intermetallic HfNiBe (Pnma)
functional: DFT (PBEsol)
net spin moment: 0.0 μB per atom

lithium beryllium oxide (Li₄BeO₃) (P-1)
functional: DFT (PBE)
net spin moment: 0.0 μB per atom

sodium aluminum titanium oxide (Na₂Al₃Ti₂O₉) (Cm)
functional: DFT (r2SCAN)
net spin moment: 0.0 μB per atom

cobalt vanadium oxide (CoVO₄) (P2/c)
functional: r²SCAN+U+rVV10
net spin moment: 0.0 μB per atom

cesium chromium sulfide (Cs₆Cr₅S₈) (Cm)
functional: DFT (r2SCAN)
net spin moment: 0.0 μB per atom

intermetallic Zr₃Zn (Pm-3m)
functional: DFT (r2SCAN)
net spin moment: 0.0 μB per atom

KGd5S6 (P-3m1)
functional: DFT (r2SCAN)
net spin moment: 0.6 μB per atom

intermetallic ZrNi₂Zn (Fm-3m)
functional: DFT (r2SCAN)
net spin moment: 0.0 μB per atom

Fe₃GeTe₂ (P6₃/mmc)
functional: DFT (r2SCAN)
remark: the magnetic order is undecided
net spin moment: 1.2 μB per atom
experiment: saturation moment per atom = 0.7391 μB (2 K, vibrating-sample magnetometry)

Al₂BeGeO₆ (P2₁)
functional: DFT (r2SCAN)
net spin moment: 0.0 μB per atom

calcium zinc tin nitride (Ca₂Zn₂SnN₄) (R-3m)
functional: DFT (r2SCAN)
net spin moment: 0.0 μB per atom

barium copper sulfide (BaCuS₂) (Cmce)
functional: DFT (r2SCAN)
net spin moment: 0.0 μB per atom

HORb (Amm2)
functional: DFT (r2SCAN)
net spin moment: 0.0 μB per atom

Cl₄CoCs₅F₄ (Pm)
functional: DFT (r2SCAN)
net spin moment: 0.0 μB per atom

manganese iron oxide (Mn₃Fe₂O₆) (C2/m)
functional: r²SCAN+U+rVV10
net spin moment: 0.0 μB per atom

Ca₂CuFeO₃S (P4/nmm)
functional: DFT (r2SCAN)
net spin moment: 0.0 μB per atom

potassium barium phosphide (KBaP₅) (Imm2)
functional: r²SCAN+rVV10
net spin moment: 0.0 μB per atom

cesium sodium bismuth iodide (Cs₂NaBiI₆) (I4/m)
functional: DFT (r2SCAN)
net spin moment: 0.0 μB per atom

Gd₅H₇S₄ (R3m)
functional: DFT (PBE)
net spin moment: 0.0 μB per atom

AlHO₄Si (P2/m)
functional: DFT (PBE)
net spin moment: 0.0 μB per atom

tungsten molybdenum telluride (W₂MoTe₆) (Cmcm)
functional: r²SCAN+rVV10
net spin moment: 0.0 μB per atom

intermetallic Gd₃Mg₂Au₅ (R-3m)
functional: r²SCAN+rVV10
net spin moment: 0.0 μB per atom

rubidium terbium selenide (RbTbSe₂) (R-3m)
functional: r²SCAN+rVV10
remark: 4f moments left out
net spin moment: 0.0 μB per atom

potassium titanium oxide (KTiO₂) (R-3m)
functional: DFT (r2SCAN)
remark: the magnetic order is undecided
net spin moment: 0.0 μB per atom

intermetallic ScZrCuZn (F-43m)
functional: DFT (PBE)
net spin moment: 0.2 μB per atom

platinum indium arsenide (Pt₅InAs) (P4/mmm)
functional: DFT (r2SCAN)
net spin moment: 0.0 μB per atom

chromium tantalum tungsten oxide (Cr₂TaWO₈) (Imm2)
functional: DFT (r2SCAN)
net spin moment: 0.0 μB per atom

rubidium silver sulfide (RbAgS) (Pnma)
functional: r²SCAN+rVV10
net spin moment: 0.0 μB per atom

CuB6S2 (C2/m)
functional: DFT (PBE)
net spin moment: 0.0 μB per atom

MnFeRhCl6 (P21212)
functional: r²SCAN+rVV10
net spin moment: 0.0 μB per atom

BH₄Tl (F-43m)
functional: DFT (r2SCAN)
net spin moment: 0.0 μB per atom

MnSbS2Cl (Pnma)
functional: DFT (PBE)
net spin moment: 0.0 μB per atom